DFT results

wurtzite CdTe, (11-20) plane strained biaxially by +2% by PBE0 → calculated electronic band gap 1.92 eV; vs experiment: CdTe (P63mc): band gap 1.47 eV (film, UV-Vis absorption)
GeSi7 [Cm], initial space group Cm by LDA (remark: doubtful: it includes the strain energy of another functional's geometry) → E_form 0.01 eV atom⁻¹
Cr2OSCl2 [Pmm2] by LDA → volume per atom 17.0 Å³ per atom
intermetallic AgCu2Al [Imm2], [001] axis strained uniaxially by -0.8% by PBEsol (remark: doubtful) → energy relative to the unstrained structure 0.337 meV atom⁻¹
Cd4HgSe5 [P3m1], -1.2% biaxial strain in the (0001) plane by r2SCAN → volume per atom 28.7 Å³ per atom
Ge2Sc2Te5 [P-3m1] by rVV10 → volume per atom 29.8 Å³ per atom
MgCdS2 (magnesium cadmium sulfide) [R3m], (10-10) plane strained biaxially by +1.5% by PBE → calculated minimum vertical band gap 1.824 eV
PbCrO3 (lead chromium oxide) [Pm-3m] by PBE (remark: not the ground state) → near-Fermi-level density of states (DOS, window half-width ≈ 0.2 eV) 0.592 states/eV per atom, near-E_F spin polarization 100 %, VRH shear modulus G 49.62 GPa, Young's modulus (Voigt–Reuss–Hill average) 136.2 GPa, C11 199.5 GPa, C12 167.2 GPa
MnRu2Ge (manganese ruthenium germanide) [Fm-3m] by PBE → E_form -0.25 eV atom⁻¹
intermetallic Fe4RhCo3 [P4/mmm] by PBEsol → volume per atom 11.5 Å³ per atom
HfSiSe [P4/nmm] by PET-MAD-S 1.6+D3(BJ) (machine-learned potential) → volume per atom 18.0 Å³ per atom; vs experiment: volume 18.27 Å³/atom (diffraction)
intermetallic WMo2 [Fmmm], (001) plane strained biaxially by +1.5% by SevenNet-l3i5 (machine-learned potential) → energy relative to the unstrained structure 5.337 meV atom⁻¹, ⟨σ_∥⟩ (tension positive) 3.495 GPa